| crystal | space group | system | theory | remark | result | measured |
|---|---|---|---|---|---|---|
| HfNbO4 | I-4m2 | - | MACE-MPA-0 (machine-learned potential) | - | B0 138 GPa | - |
| SrPtGe3 | I4mm | - | SOGGA | - | formation energy per atom -0.69 eV atom⁻¹ | - |
| Sc2AsSe | P4/mmm | - | TPSS | - | mean atomic volume 20.4 Å^3/atom | - |
| Co2PdSn4 | R-3m | - | MACE-MPA-0 (machine-learned potential) | - | formation energy per atom -0.16 eV atom⁻¹ | - |
| CsMg4PAs2 | P4/mmm | +1% (100) biaxial strain | PBEsol | - | lowest zone-centre optic mode frequency (negative when imaginary) 37.95 cm⁻¹ | - |
| GeSi3 | I-42d | +3% [100] uniaxial strain, lateral dimensions fixed | Tersoff (force field) | without LO-TO splitting | top zone-centre optical mode 505 cm⁻¹ | Si0.75Ge0.25 (diamond-type random alloy, Fd-3m): highest zone-centre phonon = 502 cm⁻¹ (film, 300 K, Raman scattering) |
| BeHg4Se5 | I-4 | (001)-plane biaxial strain: +2%, cell clamped out of plane | PET-OMAD-S (machine-learned potential) | without LO-TO splitting | top zone-centre optical mode 411 cm⁻¹ | - |
| Au4Ag2ZnCd | I4/mmm | uniaxially strained by +2% along [110] | HSE03 | - | density of states within about 0.2 eV of the Fermi energy 0.234 states/eV per atom; energy difference ΔE with respect to the unstrained lattice 1.619 meV per atom; uniaxial normal stress (compression negative) 1.370 GPa | - |
| Y4AuZn | P4/mmm | - | SCAN+rVV10 | - | calculated electronic band gap 0.00 eV | - |
| SrRhSi | P4/nmm | - | HSE06 | without LO-TO splitting | top zone-centre optical mode 367 cm⁻¹ | - |
| ZrAuAl | P6_3/mmc | uniaxially strained by +1.5% along [11-20] | HSEsol | - | lowest zone-centre optic mode frequency (negative when imaginary) -117.4 cm⁻¹ | - |
| ScGaAl3As5 | Imm2 | - | PBEsol | - | harmonic mean of the directional hole effective masses 0.465 m0; VRH shear modulus G 13.82 GPa; aggregate Young's modulus Y (VRH) 38.85 GPa; isotropic Poisson ratio (VRH) 0.405; polycrystalline longitudinal sound velocity 4.664 km/s | - |
| MoVIr2 | P4/mmm | same cell size and shape as NbVIr2 | optB86b-vdW | - | calculated electronic band gap 0.00 eV | - |
| BaCuP | P-6m2 | - | PET-OMAD-S (machine-learned potential) | without LO-TO splitting | top zone-centre optical mode 239 cm⁻¹ | - |
| Na2Li2PtO4 | C2/m | - | HISS | - | calculated Eg (direct) 4.350 eV | - |
| CsKPdC2 | P3m1 | same cell size and shape as RbKPdC2 | PBEsol | without LO-TO splitting | top zone-centre optical mode 1846 cm⁻¹ | - |